Calculated properties

Calculations on potassium sodium molybdenum oxide (KNaMo2O6) (space group Fm-3m, No. 225) with GGA-PBE yield an incompressibility of 191 GPa.

Calculations on tantalum osmium copper boride (Ta2Os5CuB2) (space group P4/mbm, No. 127) with GGA-PBE yield an incompressibility of 303 GPa.

With r2SCAN+rVV10, we obtain for neptunium telluride (NpTe2) (space group P4/nmm, No. 129) an incompressibility of 60 GPa.

Calculations on the Ni-Zn-Sn compound Ni6ZnSn (space group Fm-3m, No. 225) with r²SCAN yield an incompressibility of 187 GPa.

Calculations on Au2InSn2 (space group P63mc) with r²SCAN yield an incompressibility of 78 GPa.

Calculations on monoclinic FePO4 (space group P21/c) with r2SCAN+U yield an incompressibility of 67 GPa. In the lab, FePO4 (P3121) shows a bulk modulus of 24.2 GPa (high-pressure neutron powder diffraction).

With r²SCAN, we obtain for the Hf-Ni-Cu-Al compound Hf3Ni2CuAl3 (space group P-62m, No. 189) an incompressibility of 151 GPa.

With r²SCAN, we obtain for lithium aluminium oxide (space group Pna21, No. 33) an incompressibility of 100 GPa.

Calculations on tetragonal As2BaNi2 with r²SCAN yield an incompressibility of 71 GPa.

With r²SCAN, we obtain for gold tantalum sulfide (AuTaS2) (space group P63/mmc, No. 194) an incompressibility of 122 GPa.

With r2SCAN+rVV10, we obtain for Cl3Cr2O3Sc (space group P21/m, No. 11) an incompressibility of 45 GPa.

With r2SCAN+U, we obtain for cotunnite-type uranous oxide an incompressibility of 180 GPa. Experiment gives UO2 (Fm-3m) a bulk modulus of 207 GPa (energy-dispersive high-pressure XRD).

With r²SCAN, we obtain for COTi2 (space group I41/amd, No. 141) an incompressibility of 240 GPa.

With r²SCAN, we obtain for potassium europium magnesium germanide (KEu2Mg4Ge4) (space group Immm, No. 71) an incompressibility of 45 GPa.

With r²SCAN, we obtain for gadolinium copper silicide (GdCu2Si2) (space group I4/mmm, No. 139) an incompressibility of 123 GPa.

With r2SCAN+rVV10, we obtain for lanthanum zinc antimonide (LaZnSb2) (space group P4/nmm, No. 129) an incompressibility of 58 GPa.